DFT results

Within r2SCAN, orthorhombic TiOsSi (Ima2, No. 46) is found to have a volume per atom of 14.2 Å^3/atom.
orthorhombic C3H7NO2 (P212121, No. 19) was studied in r²SCAN+rVV10, where its volume per atom equals 8.0 Å^3/atom. As measured, it has a volume of 8.10 Å³/atom (23 K, diffraction).
Within r2SCAN, orthorhombic Sc3HfRh2 (Pmc21, No. 26) is found to have a volume per atom of 19.6 Å^3/atom.
orthorhombic CuZrTiS4 (Imma, No. 74) was studied in r2SCAN, where its volume per atom equals 19.0 Å^3/atom.
Within r²SCAN+rVV10, uzonite (As4S5) is found to have a volume per atom of 25.2 Å^3/atom. When it is measured, the volume is 25.17 Å³/atom (diffraction).
Within r²SCAN+rVV10, Hg7InS6Cl5 (P-1) is found to have a volume per atom of 25.1 Å^3/atom. As measured, it has a volume of 25.02 Å³/atom (293 K, diffraction).
Within r²SCAN+rVV10, trigonal Tl6O2Se (P31m, No. 157) is found to have a volume per atom of 25.6 Å^3/atom.
Within r2SCAN, orthorhombic TiIr (Cmcm, No. 63) is found to have a volume per atom of 15.3 Å^3/atom. In the lab, TiIr (P4/mmm) shows a volume of 15.21 Å³/atom (diffraction).